Simulation summary

We ran HSE06 on Pb2ScNbO6 (P4/mmm) and found that its computed band gap is 2.5 eV. Experiment gives Pb2ScNbO6 (alloy, Pm-3m) a band gap of 3.2 eV (optical absorption edge). We ran vdW-DF-cx on NaAgF6 (R-3m) (at 1.5 GPa) and found that its cell volume per atom is 13 Å3/atom. We ran PBEsol on BaLaTe2 (R-3m) and found that its bulk resistivity × MFP, directional mean is 22.63 10⁻¹⁶ Ω m², its product of resistivity and electron mean free path in the ab plane is 22.36 10⁻¹⁶ Ω m², its ρλ product along [001] is 23.18 10⁻¹⁶ Ω m², its ν (Hill average) is 0.282, its longitudinal sound velocity vl (polycrystalline) is 3.542 km s⁻¹ and its transverse wave speed cT in a polycrystalline solid is 1.951 km s⁻¹. When HfZrO4 (I41/a) is calculated with LDA (remark: doubtful: it includes the strain energy of another functional's geometry), the excess enthalpy over a mechanical mixture of P42/nmc HfO2 and P42/nmc ZrO2 is 0.693 meV per atom. When C2CuN2S2 (P21/c) is calculated with PBEsol+D3(BJ)+U, the net magnetic moment μ is 0.1 μB per atom. When TlSrSCl (R3m) is calculated with RPA@r2SCAN, the formation energy from the elements is -1.9 eV atom⁻¹. When Pb2CdS2Se (P-3m1) is calculated with HSE06, the computed minimum direct band gap is 1.274 eV and the hole eff. mass (directional harmonic avg.) is 0.473 m₀. We ran SevenNet-0 (machine-learned potential) on Sr4TiSnO8 (C2/m) and found that its cell volume per atom is 15 Å3/atom. When TaP (I41md) (-1.6% uniaxial strain along [110]) is calculated with PBEsol (remark: without LO-TO splitting), the maximum zone-center phonon frequency (no LO-TO splitting) is 412 cm^-1. In experiments on unstrained TaP (I41md), the highest zone-centre phonon is 411 cm⁻¹ (single crystal, Raman at room temperature). We ran PET-OMat-S (machine-learned potential) on Hf2MoN (Immm) and found that its Voigt–Reuss–Hill shear modulus is 44.33 GPa, its Young's modulus E in the Hill approximation is 121.9 GPa, its ν (Hill average) is 0.375, its longitudinal sound velocity vl (polycrystalline) is 4.296 km s⁻¹, its transverse wave speed cT in a polycrystalline solid is 1.919 km s⁻¹ and its ΘD (elastic) is 255.3 K. When Ga2Al3N5 (I4/mmm) (at 6 GPa) is calculated with rMGGAC, the computed minimum direct band gap is 4.730 eV. When Ga2Al3N5 (alloy, P63mc) is measured, the band gap is 5.0 eV (film, 10 K, band-edge photoluminescence peak). When Tl2PdCl3Br (Amm2) (+1.6% uniaxial strain along [001]) is calculated with MACE-MPA-0 (machine-learned potential), the E_strained − E_unstrained is 0.332 meV per atom and the tension-positive uniaxial stress is 0.203 GPa. We ran WC on WNi2 (Immm) (remark: doubtful: it includes the strain energy of another functional's geometry) and found that its formation energy from the elements is -0.1 eV atom⁻¹. We ran r2SCAN+rVV10 on LiTlZrF6 (P312) and found that its cell volume per atom is 17 Å3/atom. We ran r²SCAN on Zr4PdAg (Cmmm) and found that its computed band gap is 0.0 eV. We ran PBEsol on Co2PtNiAlSi (I212121) (-1.5% biaxial strain in the (100) plane, other dimensions held) and found that its lowest zone-center optical phonon frequency (negative if imaginary) is 88.84 cm^-1. When La4N2S3 (C2/c) (+1.5% uniaxial strain along [010]) is calculated with DD-PBE0, the computed minimum direct band gap is 2.802 eV. When Ta2Pd (P4/nmm) (at 2 GPa) is calculated with HSE06, the computed band gap is 0.0 eV. When ZrTiVO (Immm) is calculated with r²SCAN, the cell volume per atom is 14 Å3/atom. We ran PBEsol on BaCaF2 (R-3m) and found that its Voigt–Reuss–Hill shear modulus is 17.51 GPa, its Young's modulus E in the Hill approximation is 45.97 GPa, its elastic constant C11 is 65.19 GPa, its elastic constant C12 is 29.52 GPa, its elastic constant C13 is 27.35 GPa and its elastic constant C33 is 69.72 GPa. We ran r²SCAN on Cu2PbTe3 (Imm2) and found that its density of states N(E) averaged over approximately EF ± 0.2 eV is 0.535 states/eV per atom. We ran HSE06 on NaInSe2 (C2) and found that its computed minimum direct band gap is 1.892 eV. When YSbV2O8 (I-4m2) is calculated with HSE06, the formation energy from the elements is -2.5 eV atom⁻¹. We ran RPA@PBEsol on NbCoRuSi2 (I-4m2) (remark: doubtful: it includes the strain energy of another functional's geometry) and found that its formation energy from the elements is -0.4 eV atom⁻¹. When Cd3Zn2Al (Cmmm) is calculated with PBEsol, the density of states N(E) averaged over approximately EF ± 0.2 eV is 0.294 states/eV per atom. We ran rVV10 on WTeCl4 (P-1) (remark: without LO-TO splitting) and found that its maximum zone-center phonon frequency (no LO-TO splitting) is 358 cm^-1. We ran PET-OMAD-S (machine-learned potential) on WNbSiGe (Pmm2) and found that its bulk modulus K is 185 GPa. We ran MS2 on NaBaAs (F-43m) and found that its cell volume per atom is 35 Å3/atom. When PdCu2Ag (P4/mmm) (on the lattice of PdCu2In) is calculated with r²SCAN, the mean nearest-neighbour (NN) spacing is 2.734 angstrom and the average distance from the Ag site to its 12 nearest neighbors is 2.744 angstrom. When SrInAlTe4 (P4/nbm) is calculated with r2SCAN+SOC, the computed minimum direct band gap is 1.171 eV. We ran PET-MAD-S 1.6 (machine-learned potential) on B4N2PAs (R3m) (-0.5% uniaxial strain along [0001]) and found that its cell volume per atom is 9 Å3/atom. When NbRuIrCo (Pmmm) (at 6 GPa) is calculated with PBEsol, the computed band gap is 0.0 eV.